* rock-salt ScN, at 6 gigapascals: PBEsol (remark: without LO-TO splitting) ω_max(Γ) 330 cm⁻¹; vs observed: ScN (Fm-3m): highest zone-centre phonon = 340.7 cm⁻¹ (film, spectroscopic ellipsometry)
* ordered Cd0.75Mg0.25S [P-4m2]: PBE electron effective mass m* 0.16 m0